{"formula": "GaNi2Ti", "sg": "No. 123", "case": "-0.8% biaxial strain in the (001) plane", "xc": "LAK", "calculated Eg [eV]": 0.00}
{"formula": "FeH6LiNa2", "sg": "No. 164", "case": "spins up-up-down", "xc": "vdW-DF-cx", "highest spin magnetic moment among all atomic sites [Bohr magnetons]": 1.088, "relative energy ΔE (FM start = 0) [meV per Fe atom]": 2.338}
{"formula": "ordered Zr0.5Ti0.5Se2", "sg": "No. 10", "case": "-3% biaxial strain in the (001) plane", "xc": "r2SCAN+D3(BJ)", "atomic volume [Å3/atom]": 22.5, "lab value": "unstrained Zr0.5Ti0.5Se2 (P2/m): volume = 23.13 Å³/atom (diffraction)"}
{"formula": "Sr2Sb2O7", "sg": "Cmcm", "xc": "WC", "calculated Eg [eV]": 0.00, "lab value": "Sr2Sb2O7 (weberite, Imma): band gap = 4.0 eV"}